DFT results

With DFT-HSE06, we obtain for Rb2Pa(IO3)6 (R-3) a computed band gap of 1.88 eV.
Calculations on W2FrO6 (#141) with DFT-HSE06 yield a computed band gap of 0.00 eV.
Calculations on Ba2Zn2SnGe (P-6m2) with DFT-HSE06 yield a computed band gap of 0.00 eV.
Calculations on Al3Ga2RuSc3 (#189) with DFT-r2SCAN yield a computed band gap of 0.00 eV.
Calculations on Sc2CeCs3Te6 (#12) with DFT-HSE06 yield a computed band gap of 1.79 eV.
Calculations on BiY5Te5 (#12) with DFT-HSE06 yield a computed band gap of 0.00 eV.
Calculations on Fe2SbBr8 (#12) with r²SCAN+U+rVV10 yield a computed band gap of 0.29 eV.
Calculations on Cr4CoTe8 (#164) with DFT-r2SCAN yield a computed band gap of 0.00 eV.
With DFT-HSE06, we obtain for NbZrN (#129) a computed band gap of 0.00 eV.
With DFT-HSE06, we obtain for VIrCuGa (F-43m) a computed band gap of 0.82 eV.
Calculations on La2RbCl6 (#15) with DFT-HSE06 yield a computed band gap of 0.00 eV.
Calculations on Ac3N3Br (#148) with r²SCAN+rVV10 yield a computed band gap of 0.00 eV.
Calculations on TiYCsS4 (#11) with DFT-HSE06 yield a computed band gap of 3.09 eV.
With DFT-HSE06, we obtain for Y7SiS5 (#63) a computed band gap of 0.00 eV.
Calculations on CrLiNa2H6 (#225) with DFT-r2SCAN yield a computed band gap of 3.47 eV.
With DFT-HSE06, we obtain for C5H7O2Tl (#45) a computed band gap of 3.92 eV.
Calculations on FeCu3O6 (#65) with DFT-HSE06 yield a computed band gap of 1.84 eV.
With DFT-r2SCAN, we obtain for ZnAuScCa (#99) a computed band gap of 0.00 eV.
Calculations on ordered InAs0.25P0.75 (#215) with GW (G0W0@r²SCAN) yield a computed band gap of 1.14 eV.
Calculations on NpCa2Rb2O6 (#12) with DFT-r2SCAN yield a computed band gap of 2.23 eV.
With DFT-HSE06, we obtain for TiY4O4Se4 (#12) a computed band gap of 1.19 eV. Measurements on it find a band gap of 0.32 eV (polycrystal, transport gap).
With DFT-HSE06, we obtain for Ag2CrF6 (P42/mnm) a computed band gap of 0.00 eV.
Calculations on Ga3KRb (#139) with DFT-HSE06 yield a computed band gap of 0.59 eV.
With DFT-HSE06, we obtain for hexagonal Li3Sb a computed band gap of 0.95 eV. Experiment gives it a band gap of 1.0 eV (hexagonal, n-type photocathode).
With DFT-r2SCAN, we obtain for RhCo6Fe (#38) a computed band gap of 0.00 eV.
With DFT-HSE06, we obtain for SbBr3 (Pnma) a computed band gap of 3.79 eV.
Calculations on TiNp2Tl3S6 (#12) with DFT-HSE06 yield a computed band gap of 1.21 eV.
With DFT-r2SCAN, we obtain for Pt3IrMg4 (#123) a computed band gap of 0.00 eV.
With r²SCAN+rVV10, we obtain for CeCaAs2 (#166) a computed band gap of 0.72 eV.
With DFT-HSE06, we obtain for Ag2ZnC2O6 (#12) a computed band gap of 3.12 eV.
With DFT-HSE06, we obtain for CoFeP6 (#12) a computed band gap of 0.00 eV.
Calculations on Cu3Na2O4 (#12) with DFT-HSE06 yield a computed band gap of 2.75 eV.